BLYP predicts that tetragonal V5RuFe4 in P4/mmm, tetragonal (remark: doubtful: it includes the strain energy of another functional's geometry) has an enthalpy of formation of -0.08 eV atom⁻¹.
DFT (r2SCAN) gives V2TiMoO8 in Cmm2 an electronic density of states near the Fermi level (within about 0.4 eV) of 0.335 states/eV per atom, a near-EF spin polarization of 94.41 % and a maximum spin magnetic moment on a single atom of 1.318 μ_B.
hybrid DFT (HSE06) gives the rhombohedral VSnO2(11-20) surface in R-3m, rhombohedral (7.6 Å thick layer) (remark: doubtful: it includes the strain energy of another functional's geometry) a specific surface energy of 1.10 J/m2.
HSE06+D3 gives monoclinic ZrSSe in P2/m, monoclinic a computed VBM–CBM gap of 1.16 eV. As measured, ZrSSe (alloy, P-3m1) has a band gap of 1.32 eV (optical absorption).
HSE03 predicts that the (110) surface of HfZr2NbN4 in P4/mmm (9.0 Å film) has a computed VBM–CBM gap of 0.00 eV.
MS1 gives a two-dimensional crystal of trigonal Hf2TiSe6 in P-31m, trigonal (layer count 2) an electron affinity (EA) of 5.15 eV.
hybrid DFT (HSE06) predicts that a (10-10)-oriented slab of SrPt2CuSi2 (≈11-Å-thick layer with the outermost Pt substituted by Pd, indices in the ordered crystal's lattice basis) (remark: doubtful) has a workfunction of 4.35 eV.
hybrid DFT (HSE06) predicts that P substituting for As in hexagonal ordered Sc5Sb1.5As1.5 in P-62m, hexagonal (1 out of 6) has a substitution energy of 0.02 eV.